{"formula": "NiPd2Fe intermetallic", "sg": "#123", "case": "+2% biaxial (001) strain at constant perpendicular cell length", "xc": "PBEsol+DMFT", "max. long-lived d moment (PM state) [μB]": 2.938, "largest unscreened (instantaneous) d-shell local moment [μB]": 3.053}
{"formula": "CoNiInSb (cobalt nickel indium antimonide)", "sg": "#51", "case": "biaxially strained by -1.5% in the (100) plane", "xc": "DFT-PBEsol", "calculated band gap [eV]": 0.00}
{"formula": "Nb2FeIr3 intermetallic", "sg": "#65", "xc": "r2SCAN+rVV10", "remark": "doubtful: it includes the strain energy of another functional's geometry", "heat of formation [eV/atom]": -0.48}
{"formula": "cubic FeF3", "sg": "#221", "case": "AFM ↑↓↑↓", "xc": "LDA (VWN)", "magnetization M [μB/atom]": 0.00}
{"formula": "CaReF6 (calcium rhenium fluoride)", "sg": "#148", "case": "uniaxially strained by -1.6% along [0001]", "xc": "DFT-PBEsol", "remark": "doubtful: the cell may not be fully relaxed", "E_strain [meV/atom]": -0.096, "σ (uniaxial, tension positive) [GPa]": -0.270}
{"formula": "Mn2CoS2O4", "sg": "#8", "case": "uniaxially strained by -0.8% along [010]", "xc": "rev-vdW-DF2", "DOS near EF (about ±0.2 eV) [states/eV per atom]": 0.380, "spin polarisation in the vicinity of the Fermi level [%]": 70.12, "maximum local spin moment [μB]": 2.752}
{"formula": "chalcopyrite MgSiAs2", "sg": "#122", "case": "shear strain of +2.25% between the [100] and [001] directions", "xc": "CAM-B3LYP", "calculated direct band gap [eV]": 4.442, "median energy of optical transitions [eV]": 7.664, "experimental value": "unstrained MgSiAs2 (I-42d): band gap 1.83 eV"}
{"formula": "V3Cr5", "sg": "Im-3m", "xc": "DFT (LDA)", "DOS near EF (about ±0.2 eV) [states/eV per atom]": 0.600}
{"formula": "CrAl3", "sg": "I4/mmm", "case": "+1% uniaxial strain along [001]", "xc": "DFT-PBEsol", "remark": "not the ground state", "lattice parameter along the a axis [Å]": 3.783, "lattice parameter c [Å]": 16.11, "volumetric mass density [g/cm^3]": 3.830, "⟨dNN⟩ [Å]": 2.675, "minimum first-shell distance around Cr [Å]": 2.675, "d_max from Cr to its first coordination shell [Å]": 2.773}
{"formula": "AuSn2Sb3 (gold tin antimonide)", "sg": "#8", "case": "Cm ordered phase", "xc": "DFT (r2SCAN)", "volumetric mass density [g/cm^3]": 6.533, "⟨dNN⟩ [Å]": 2.750, "lattice parameter along the a axis [Å]": 7.948, "length of lattice vector b [Å]": 13.77, "lattice parameter c [Å]": 7.888, "β angle of the conventional unit cell [degrees]": 109.7}
{"formula": "Y2Os2CGe2", "sg": "C2/m", "xc": "MACE-MPA-0 (machine-learned potential)", "lowest ω_opt(Γ) (< 0 if imaginary) [cm-1]": 72.69}
{"formula": "MnS2 (manganese sulfide)", "sg": "#164", "xc": "DFT (LDA)", "volume [A^3/atom]": 14.9, "experimental value": "MnS2 (Pa-3): volume 18.76 Å³/atom (diffraction)"}
{"formula": "CaCoNiSi2 (calcium cobalt nickel silicide)", "sg": "#131", "xc": "DFT (LDA)", "DOS near EF (about ±0.4 eV) [states/eV per atom]": 0.658}
{"formula": "L12 Ni3Ge", "case": "using the Mn3Ge cell parameters", "xc": "DFT-PBEsol", "magnetization M [μB/atom]": 0.00}
{"formula": "Ti2RuGe2 (titanium ruthenium germanide)", "sg": "#127", "xc": "BEEF-vdW", "heat of formation [eV/atom]": -0.54}
{"formula": "Ru3Ga2B2 (ruthenium gallium boride)", "sg": "#65", "case": "uniaxially strained by +1.2% along [001]", "xc": "DFT (r2SCAN)", "lattice parameter along the a axis [Å]": 3.032, "length of lattice vector b [Å]": 17.77, "lattice parameter c [Å]": 2.950, "volumetric mass density [g/cm^3]": 9.702, "⟨dNN⟩ [Å]": 2.252, "minimum first-shell distance around Ru [Å]": 2.274}